First-principles data

[r2SCAN with half a core hole] amorphous InGaZnO4 of low density (4.75 g/cm³), O atom (neighbours Ga at 1.82 Å (which has 4 O), In at 2.19 Å (5 O), In at 2.22 Å (5 O)), defect-free, quenched sample 4, 1 eV broadening, energy scale calibrated to ZnO's measured peak (remark: such values missed their lab check; a learned potential made the glass): onset of the O K-edge absorption (where the cross-section reaches 0.25 Mb) = 531.61 eV, centroid of the O K-edge absorption (over 528 to 548 eV) = 538.51 eV, peak energy of the O K-edge absorption (1st of 3 peaks) = 533.6 eV, peak energy of the O K-edge absorption (2nd of 3 peaks) = 535.6 eV, peak energy of the O K-edge absorption (3rd of 3 peaks) = 542.7 eV
[ωB97M-V/C-PCM//B3LYP-D4] H3PO4-assisted hydrolysis of the Si–N bond in the silicon nitride cluster model Si(NH2)3-NH2 in aqueous solution, associative attack at 1 molar etchant, with 3 more water molecules included explicitly (remark: this method missed its lab check): Gibbs energy of the reactant complex relative to the separated reactants (25 °C) = -12.8 kJ/mol, Gibbs energy of the first transition state relative to the separated reactants (Si-O forms, 25 °C) = 39.4 kJ/mol, Gibbs energy of the first intermediate relative to the separated reactants (adduct, 25 °C) = -1.0 kJ/mol, Gibbs energy of the second transition state relative to the separated reactants (H transfer, 25 °C) = 15.2 kJ/mol, Gibbs energy of the second intermediate relative to the separated reactants (adduct, 25 °C) = 9.3 kJ/mol, Gibbs energy of the third intermediate relative to the separated reactants (adduct, 25 °C) = -62.2 kJ/mol
[RPBE on rescaled r2SCAN geometries] TiN (space group Fm-3m), free-standing 1.8 nm thick (110) film, 12 atomic layers (remark: functionals differ widely on its moments): largest atomic magnetic moment = 0.00 μB
[r2SCAN meta-GGA] zinc-blende GaN doped with 6.25% Ca on the cation sublattice and compensated by 2.08% vacancies on the N sublattice, zero external stress, random alloy modelled by one Ga45Ca3N47 SQS (remark: not checked against measurements): lattice constant a = 4.543 Å
[ωB97M-V//r2SCAN+rVV10] amorphous Al2O3 with 7.2 OH per nm², inhibitor layer of hexafluoroacetylacetone (enol) (bound by Hhfac + OH* → C5HO2F6* + H2O), 1.11 nm² cell (remark: r2SCAN+rVV10 missed its lab check on layers' densities and losses; one patch of a glass that a learned potential made; the slab has a lower form): saturation coverage (until sites run out or further molecules gain over 1.0 eV less than the first) = 1.8 molecules per nm²
[PBE0-D3(BJ)] gas-phase reaction [YF3]2 → 2 YF3 (remark: not checked against measurements): dissociation enthalpy at 298 K = 244.6 kJ/mol, reaction entropy at 298 K and 1 bar = 171 J/(mol K)
[ωB97M-V//ωB97X-D3(BJ)] gaseous Hf(OMe)4(OH2), name: aquatetramethoxohafnium: change in the cation's energy on relaxing from the neutral's geometry = -1.11 eV
[r2SCAN meta-GGA] amorphous indium zinc oxide (1:1 In:Zn) with one O replaced by F, charge -1, as a fluoride ion, with two electrons trapped near it, with F bonded to In at 2.23 Å, In at 2.29 Å, In at 2.30 Å, In at 2.49 Å (remark: a learned potential made the glass; in a larger cell the conduction band may take its electrons): highest harmonic wavenumber of the defect's atoms, with the host held = 348 cm-1, Bader charge of that F = -0.81 e
[DFT-LDA] NbOI2-structured monolayer NbOBr2, εxx = εyy = +4%, geometry optimized from a polar structure (remark: the same calculation in r2SCAN+rVV10 missed its lab check): polar displacement of the metals along the metal-oxygen chain axis = 0.186 Å
[DFT-LDA] TiO2 (rutile), (001) layer biaxially strained by +3%, I-4 space group (remark: not checked against measurements): strain energy relative to the stress-free cell = 60.2 meV per formula unit, mean in-plane stress (positive if tensile) = 9.3 GPa
[r2SCAN+rVV10//rev-vdW-DF2] decomposition of surface-bound SiH2F2 to surface-bound SiH2F and fluorine adatom on Ir(211) (remark: not checked against measurements; a pose with a barely broken bond is lower): reaction energy (each species adsorbed separately) = -0.29 eV
[HSE06 hybrid DFT] monoclinic HfO2 (space group P21/c), Sc on Hf's site, in its lowest form at each charge (remark: not checked against measurements): relaxation volume (charge -1, Fermi level at the valence band top) = 0.6 Å³, relaxation volume (charge -1, Fermi level at the conduction band bottom) = 0.6 Å³, slope of the formation energy with tensile biaxial strain in the (001) plane (charge -1, Fermi level at the valence band top) = -36 meV/%, slope of the formation energy with tensile strain under uniaxial stress along [100] (charge -1, Fermi level at the valence band top) = -42 meV/%
[DFT-LDA] tetragonal (P42/nmc) ZrO2, clamped to the polar phase's (001) plane at -3% biaxial strain, in its own lowest orientation (remark: the same calculation in r2SCAN+rVV10 missed its lab check): mean static permittivity (at fixed strain) = 34.2, static permittivity normal to the film (at fixed strain, with its fourfold axis along the film's normal) = 19.7, lowest principal static permittivity (at fixed strain) = 19.7, middle principal static permittivity (at fixed strain) = 38.3, highest principal static permittivity (at fixed strain) = 44.7
[ωB97X-D3(BJ)] the gas-phase silylation WH2Cp2 + Si2H6 → WH(SiH3)Cp2 + SiH4: reaction entropy at 298 K and 1 bar = -18.5 J/(mol K), zero-point contribution to the reaction enthalpy = 0.5 kJ/mol
[r2SCAN + T-matrix and Boltzmann transport] zincblende AlP (space group No. 216), Ge-for-P substitution, defect charge -1, carrier-phonon scattering not included (remark: this method missed its lab check on dopants that give free carriers; the defect's scattering is probably a little low): threshold defect concentration (lowering the lattice thermal conductivity at 300 K by 10%) = 8.4e+18 cm⁻³, threshold defect concentration (lowering the lattice thermal conductivity at 300 K by 50%) = 1.3e+20 cm⁻³
[rev-vdW-DF2] a bilayer of MoSSe (S-Mo-Se from the bottom) on MoSSe (Se-Mo-S from the bottom) sliding from AbA BcB to AbA CaC stacking, sites lettered from the bottom, anions in capitals (remark: the same calculation in r2SCAN+rVV10 missed its lab check; sensitive to the choice of valence shells): width of a shear domain wall (Frenkel-Kontorova model) = 3.68 nm
[r2SCAN meta-GGA] non-crystalline Ga-Zn oxide of metal composition Ga:Zn = 1:1, Zn atom (neighbours O at 1.88, 1.99 and 2.38 Å; nearest metal Ga at 3.11 Å; 1.89 Å from the defect) with the most spin in its sphere at an O vacancy (charge +1; the missing O was bonded to 1 Ga and 3 Zn; nearest metals Zn at 1.9 Å, Zn at 2.0 Å, Zn at 2.1 Å, Ga at 2.1 Å and Ga at 3.2 Å) (remark: a learned potential made the glass; this form is never the stable one in HSE06): net s spin on the atom (in its PAW sphere) = 0.081 electrons, net p spin on the atom (in its PAW sphere) = 0.051 electrons, net d spin on the atom (in its PAW sphere) = 0.002 electrons
[LDA on r2SCAN+rVV10 geometries] C in place of N at the 180° domain wall on (21-30) in wurtzite AlN, an IDB* with a kink every 2½ cells, whose step moves those kinks, at +4% biaxial strain across the polar axis, charge -1, one defect per 83 Å² of wall (remark: not checked against measurements): barrier for the same area of wall without the defect = 0.598 eV
[rev-vdW-DF2] hydroxylated MgO(111), with 13.1 bridging OH per nm², band of the antisymmetric deformation of CH3 bonded to Si (6 modes per cell) at the reacting site after the step O-H* + SiMe3(NMe2) → O-SiMe3* + HNMe2, simulation cell of 0.9 nm² (remark: not checked against measurements; the product may have lower forms): infrared intensity (per cell, field normal to the surface) = 6.1 km/mol
[r2SCAN+rVV10] amorphous MoO3 with 4.1 × 10¹⁴ OH/cm² (model of Mo native oxide), inhibitor layer of acetic acid (bound by AcOH + OH* → C2H3O2* + H2O), 1.46 nm² supercell, coverage of 0.7 molecules/nm² (remark: one patch of a glass that a learned potential made): mean length of the O-Mo bonds to the surface = 2.21 Å, mean Bader charge of a molecule's largest adsorbed fragment = -0.60 e, change in the cell's dipole moment from the uninhibited surface (positive if its positive end points outward) = 0.33 e Å
[CCSD(T)//ωB97X-D3(BJ)] gas-phase dissociation NbMe2 → NbMe + CH3 (remark: not checked against measurements): bond dissociation energy at 0 K = 2.83 eV
[r2SCAN-D4//ωB97X-D3(BJ)] dissociation of TiHCl3 into TiCl3 and H in the gas phase (remark: not checked against measurements): bond dissociation energy at 0 K = 2.26 eV
[r2SCAN meta-GGA] LuNi4P2 (space group No. 136): lattice constant a = 6.993 Å, lattice constant c = 3.545 Å [measured: a = 7.047, c = 3.583 Å (powder X-ray diffraction)]
[scalar-relativistic r2SCAN] isolated neutral Te–Xe atom pair, lowest-energy state found, ratio of the interatomic potential to the unscreened nuclear repulsion (remark: not checked against measurements): screening function (0.8 Å apart) = 0.0159, screening function (0.9 Å apart) = 0.0115, screening function (1 Å apart) = 0.00830, screening function (1.1 Å apart) = 0.00609, screening function (1.2 Å apart) = 0.00455, screening function (1.3 Å apart) = 0.00345
[DD-PBE0 + transition-state theory with r2SCAN prefactors] vacant O site in amorphous In–Ga–Zn oxide (In:Ga:Zn = 1:1:4), N = 156 atoms, sample 2 (remark: a learned potential made the glass; not checked against measurements; corrected for the glass's own relaxation): log10 of the defect's diffusivity in cm²/s (at 400 °C, Fermi level at the conduction band minimum, with trapping at charge 0) = -11.0
[optB88-vdW//rev-vdW-DF2] breakdown of AlH(CH3)2Cl already adsorbed on Al-terminated θ-CuAl2(001) into co-products AlH(CH3)Cl* and CH3* (remark: the same calculation in rev-vdW-DF2 missed its lab check; an adsorbate has partly split): activation barrier from the adsorbed reactant = 0.48 eV
[CCSD(T)//ωB97X-D3(BJ)] gas-phase dissociative electron attachment e⁻ + GeH2Me2 → GeH2Me⁻ + CH3 (remark: not checked against measurements): thermochemical threshold energy at 0 K = 1.98 eV
[r2SCAN-D4//ωB97X-D3(BJ)] gas-phase dissociative ionization e⁻ + GeH2(SMe2) → GeH2 + Me2S⁺ + 2 e⁻ (remark: not checked against measurements): thermochemical threshold energy at 0 K = 9.54 eV
[B2GP-PLYP-D3(BJ)//ωB97X-D3(BJ)] e + BH(NH2) → NH2 + BH+ + 2e (dissociative ionization, gas phase) (remark: not checked against measurements): thermochemical threshold energy at 0 K = 14.64 eV
[ωB97M-V//ωB97X-D3(BJ)] gaseous Ir(acac), name: (acetylacetonato)iridium: change in the cation's energy on relaxing from the neutral's geometry = -0.02 eV
[r2SCAN meta-GGA] diamond cubic Si (space group Fd-3m), S migration by the interstitial mechanism, path: the lowest for long-range travel, charge 0 (remark: this method missed its lab check): migration barrier at a hydrostatic volume change of -1.5% = 1.423 eV, migration barrier at a hydrostatic volume change of +1.5% = 1.435 eV, migration barrier at -2% biaxial strain in the (001) plane in the most favourable orientation = 0.989 eV, migration barrier at +2% biaxial strain in the (001) plane in the most favourable orientation = 1.220 eV, migration barrier at -1% strain under uniaxial stress along [110] in the most favourable orientation = 1.372 eV, migration barrier at +1% strain under uniaxial stress along [110] in the most favourable orientation = 1.447 eV
[ωB97X-D3(BJ)] gaseous MoHCl, name: chlorohydridomolybdenum: zero-point energy = 0.167 eV